Simulation summary

crystal & symmetry & case & functional & remark & result & measured \\
\hline
Sr$_4$Ta$_4$O$_{13}$(O$_2$) & No. 8 & - & r2SCAN+rVV10 & - & bulk elastic modulus 121 GPa & - \\
ReGaSi & No. 43 & (111) slab & DFT (r2SCAN) & may be polar & E$_{surf}$ 1.81 J m-2 & - \\
YScS3 & Pnma & - & DFT (r2SCAN) & - & enthalpy of formation -2.30 eV atom⁻¹ & - \\
Hf$_3$NbGaGe$_7$ & No. 44 & - & DFT (r2SCAN) & - & theoretical density 9.61 g/cm^3; decomposition energy ΔE$_d$ (compound minus competing phases) 29 meV per atom; cohesive energy of the solid 5.07 eV atom⁻¹; density of states at the Fermi energy 0.22 per eV per atom & - \\
Sr$_3$Sn$_4$As$_5$ & No. 164 & - & r2SCAN+rVV10 & - & total magnetic moment per atom 0.00 μB per atom & - \\
ZnBeGeSiN4 & Pmn21 & - & hybrid DFT (HSE06) & - & computed E$_{gap}$ 4.67 eV & - \\
W$_{18}$C$_{19}$ & No. 174 & - & DFT (r2SCAN) & - & mean atomic volume 10.7 Å3/atom & - \\
Sr2MgTaO5F & Cm & (001) surface & DFT (r2SCAN) & - & E$_{surf}$ 1.11 J m-2 & - \\
CsBeVO4 & F-43m & (110) surface & DFT (r2SCAN) & may be polar & E$_{surf}$ 1.84 J m-2 & - \\
Zr$_{28}$Ti$_8$TlIn$_7$Pb$_6$C$_{20}$Bi$_6$Te & No. 8 & - & DFT (r2SCAN) & - & mean atomic volume 18.9 Å3/atom & - \\
Nb3Ir5 & I4/mmm & - & DFT (r2SCAN) & - & theoretical density 16.83 g/cm^3; decomposition energy ΔE$_d$ (compound minus competing phases) 24 meV per atom; cohesive energy of the solid 7.48 eV atom⁻¹; density of states at the Fermi energy 0.44 per eV per atom & - \\
ordered HgIn$_{0.5}$GaAl$_{0.5}$S$_4$ & No. 5 & - & HSE06+D3 & - & computed minimum direct band gap 2.74 eV; computed electronic band gap E$_g$ with SOC included 2.72 eV; theoretical density 4.92 g/cm^3; decomposition energy ΔE$_d$ (compound minus competing phases) 32 meV per atom & - \\
PbTh$_2$O$_5$ & No. 129 & - & hybrid DFT (HSE06) & - & mean atomic volume 16.4 Å3/atom & - \\
FeWN$_2$ & No. 187 & - & DFT (r2SCAN) & - & largest atom-resolved magnetic moment 3.44 μB; saturation magnetisation μ_0M_s 1.17 T; absolute DOS spin polarization at E$_F$ 11 % & - \\
ZrTaIr2SnSb & P-4m2 & - & DFT (r2SCAN) & - & enthalpy of formation -0.85 eV atom⁻¹ & - \\
MoFe6Sb4 & I4/mmm & - & DFT (r2SCAN) & - & enthalpy of formation 0.23 eV atom⁻¹ & - \\
tetragonal Mo5Si3 & I4/mcm & (211) surface & DFT (r2SCAN) & - & work function Φ 4.56 eV & - \\
ScVO$_3$ & No. 62 & neutral scandium vacancy defect ($\mathrm{Va_{Sc}}$) & DFT (r2SCAN) & - & M$_{tot}$(with vacancy) − M$_{tot}$(pristine) 1 μB & - \\
W5Mo11 & Pm & - & DFT (r2SCAN) & - & mean atomic volume 15.7 Å3/atom & - \\
GeOsS & No. 19 & - & hybrid DFT (HSE06) & - & computed minimum direct band gap 1.91 eV; computed electronic band gap E$_g$ with SOC included 1.46 eV & - \\
Ta$_9$O$_{21}$(AsO$_4$) & No. 82 & - & DFT (r2SCAN) & - & total magnetic moment per atom 0.00 μB per atom & - \\
TaNb3N4 & P-6m2 & - & DFT (r2SCAN) & - & theoretical density 9.87 g/cm^3; cohesive energy of the solid 7.14 eV atom⁻¹; density of states at the Fermi energy 0.062 per eV per atom & - \\
Ca$_2$CrN$_3$ & No. 15 & - & DFT (r2SCAN) & - & largest atom-resolved magnetic moment 0.58 μB; saturation magnetisation μ_0M_s 0.00 T; ferromagnetic stabilization energy relative to the lowest competing magnetic order -6 meV per magnetic atom & - \\
YHfB$_4$ & No. 191 & - & DFT (r2SCAN) & - & total magnetic moment per atom 0.00 μB per atom & - \\
half-Heusler TiCoSb & - & - & r2SCAN+rVV10 & - & computed minimum direct band gap 1.96 eV & - \\
Ni9SiB2 & Pnma & - & DFT (r2SCAN) & - & total magnetic moment per atom 0.00 μB per atom & - \\
orthorhombic MoO$_3$ & - & - & DFT (r2SCAN) & - & mean atomic volume 13.0 Å3/atom & volume 12.68 Å³/atom (diffraction) \\
Hg$_3$Se$_2$S & No. 9 & - & r2SCAN+rVV10 & - & enthalpy of formation -0.22 eV atom⁻¹ & - \\
HfCoSn & F-43m & - & DFT (r2SCAN) & - & bulk elastic modulus 128 GPa & - \\
Mg$_2$CdTeSe$_2$ & No. 44 & - & DFT (r2SCAN) & - & computed E$_{gap}$ 2.00 eV & - \\
Na2HfGeO5 & Cmc21 & - & a fit to the RPA's screening (on r2SCAN's bands) & - & inverse screening radius 1.34 Å⁻¹ & - \\
Ta$_8$Au & No. 139 & nonmagnetic calculation & DFT (r2SCAN) & - & mean atomic volume 17.9 Å3/atom & - \\